Computed values

GaMnIrFe in F4̄3m by r²SCAN+rVV10 -> density of states within about 0.2 eV of the Fermi level 0.776 states/eV per atom, mean Fermi velocity 3.546 10⁵ m/s, spin polarisation near the Fermi level -52.69 %, largest spin moment on one atom 3.638 μB
ordered Zr₁.₅Ti₀.₅CPb in P3m1 by GGA-PBEsol -> elastic constant C33 220.2 GPa, elastic constant C44 77.60 GPa, Poisson's ratio (Hill average) 0.246, longitudinal speed of sound in a polycrystal 5.036 km/s, transverse speed of sound in a polycrystal 2.923 km/s, elastic Debye temperature 372.4 K
Al₃WTi₂ in Cmmm by RPA@r²SCAN -> formation energy -0.27 eV per atom
OsNaCsO₄ in I4̄ by r²SCAN -> electron effective mass 4.42 electron masses
stannite ZnCu₂GeTe₄ by r²SCAN -> lattice constant a 6.025 Å, lattice constant c 11.99 Å, density 5.919 g/cm³, mean distance to the nearest neighbour 2.580 Å, shortest distance from Te to its first shell of neighbours 2.554 Å, longest distance from Te to its first shell of neighbours 2.667 Å; vs experiment: a = 5.999, c = 11.918 Å (powder X-ray diffraction), density = 6.067 g/cm³ (stannite, 300 K, X-ray)
Nb3HfO8 in Pmmm, -2% uniaxial strain along [100] by GGA-PBEsol -> volume 11.8 Å³ per atom
NiRu₅Si₆ in C2/m, under uniaxial strain of -2% in the [010] direction by r²SCAN -> longest distance from Ni to its first shell of neighbours 2.502 Å, mean transverse strain 0.838 %
Sn₂Tl₄FeSc₂ in I4/mmm by r²SCAN (remark: doubtful; without LO-TO splitting) -> highest zone-center phonon 191 cm⁻¹
CsCl-type LaCd by r²SCAN -> volume 30.4 Å³ per atom; vs experiment: volume = 29.89 Å³/atom (diffraction)
gallium sesquiselenide in P6₁, (101̄0) in-plane biaxial strain of +0.5% by r²SCAN -> volume 25.5 Å³ per atom; vs experiment: unstrained Ga2Se3 (Cc): volume = 24.56 Å³/atom (diffraction)
Al₂CuAg₃ in Amm2, using the Ag₃CuIn₂ cell parameters by OFR2 -> calculated band gap 0.00 eV
Bi2YS4Cl in C2/m, at 1.5 GPa by HSE -> calculated smallest direct gap 2.780 eV
Fe3Pt2Ni in C2/m, at 6 GPa by GGA-PBEsol -> volume 12.4 Å³ per atom
Mo6IrRh in Pm-3 by HSE -> volume 15.0 Å³ per atom
NbLaPb₂O₆ in C2/m by LDA -> calculated smallest direct gap 1.923 eV
MnP-type PdSi in Pnma, at 3 GPa by HSE12 -> calculated band gap 0.00 eV; vs experiment: PdSi (B31, Pnma) at ambient pressure: band gap = 0 eV (a metal, no gap)
SnMg₂Te₄ in I4̄2m by DD-PBE0 -> calculated band gap 1.81 eV
KAcCl4 in Imma by MACE-MPA-0 (machine-learned potential) -> shear modulus (Hill average) 10.65 GPa, Young's modulus (Hill average) 27.54 GPa, highest zone-centre vibration of the computed cell 243.1 cm⁻¹, energy relative to the P4/mmm order 14.62 meV/atom, Poisson's ratio (Hill average) 0.292, longitudinal speed of sound in a polycrystal 3.224 km/s
ordered Hg₀.₇₅Cd₀.₂₅S in Amm2 by SOGGA11 -> calculated band gap 0.70 eV
PtSnO₄ in I4₁md by MACE-MPA-0 (machine-learned potential) -> volume 12.0 Å³ per atom
PbHgSTe in R3m by r²SCAN (remark: doubtful: the gap is so narrow that the bands may be inverted) -> electron effective mass 0.18 electron masses
C₄H₂₀B₄Cl₂N₂O₆ in P1̄, under uniaxial strain of +0.8% in the [010] direction by HSE06+D3 -> calculated band gap 5.41 eV
In3AlN3As in Pm, +1.2% biaxial strain in the (100) plane by r²SCAN+rVV10 -> calculated band gap 0.00 eV
tin monocarbide in P4̄m2 by MS2 -> density of states within about 0.2 eV of the Fermi level 0.344 states/eV per atom